Calculations on trigonal Ga$_5$YN$_6$ [P3m1, trigonal] with HSE06 yield a theoretical E$_{gap}$ of 2.96 eV.
With PBEsol, we obtain for BaSr2Ti3O9 [P-3m1] (+0.5% biaxial strain in the (0001) plane) a theoretical E$_{gap}$ of 1.76 eV.
Calculations on Ta2V3CN4 [P3m1] (on the lattice of Ta2Nb3CN4) with PBEsol yield a theoretical E$_{gap}$ of 0.00 eV.
Calculations on Cd3STe2 [I-4m2] with PW91 yield a theoretical E$_{gap}$ of 0.45 eV.
Experiment gives unstrained BN (hexagonal layered, P63/mmc) a band gap of 6.08 eV (two-photon excitation spectroscopy). Calculations on w-boron nitride (+3% biaxial strain in the (0001) plane, other dimensions held) with r2SCAN yield a theoretical E$_{gap}$ of 5.89 eV.
With HSE06, we obtain for CdPbSSe [P3m1] a theoretical E$_{gap}$ of 1.68 eV.
As measured, KBr (rock salt, Fm-3m) has a band gap of 7.4 eV (mostly low-temperature values). Calculations on cubic potassium bromide (KBr) [F-43m, cubic] with r2SCAN0 yield a theoretical E$_{gap}$ of 6.46 eV.
Calculations on L10 CuAu [P4/mmm, tetragonal] (at 6 GPa) with PBEsol yield a theoretical E$_{gap}$ of 0.00 eV.
Calculations on Hf3Ti5Si8 [Pmm2] (at 20 GPa) with WC yield a theoretical E$_{gap}$ of 0.00 eV.
As measured, unstrained SbSI (phase not stated) has an optical gap of 1.95 eV (single crystal, light polarized perpendicular to spontaneous polarization, optical absorption). Calculations on monoclinic antimony sulfoiodide (SbSI) [P2$_1$/m, monoclinic] (-0.5% uniaxial strain along [100]) with TPSS yield a theoretical E$_{gap}$ of 1.42 eV.
With PBE0, we obtain for orthorhombic TiSnPb$_2$O$_6$ [Amm2, orthorhombic] a theoretical E$_{gap}$ of 3.63 eV.
With HSE06@PBE, we obtain for trigonal Mg$_4$GeSiO$_8$ [P3m1, trigonal] (+3% biaxial strain in the (0001) plane) a theoretical E$_{gap}$ of 5.38 eV.
Experiment gives SnSe2 (P-3m1) a band gap of 1.0 eV. With HSE06@PBE, we obtain for 1T-tin diselenide [P-3m1, trigonal] a theoretical E$_{gap}$ of 0.93 eV.
Calculations on rhombohedral GaInPAs [R3m, rhombohedral] (+1.5% biaxial strain in the (0001) plane) with GW (G0W0@PBEsol) (remark: doubtful: the gap is so narrow that the bands may be crossed or inverted) yield a theoretical E$_{gap}$ of 0.07 eV.
In experiments on LiGaSe2 (Pna21), the band gap is 3.34 eV (single crystal, 298 K). With revPBE, we obtain for orthorhombic lithium gallium selenide (LiGaSe$_2$) [Ama2, orthorhombic] a theoretical E$_{gap}$ of 0.49 eV.
Calculations on tetragonal GaNiV$_2$N [P4/mmm, tetragonal] with PBE yield a theoretical E$_{gap}$ of 0.00 eV.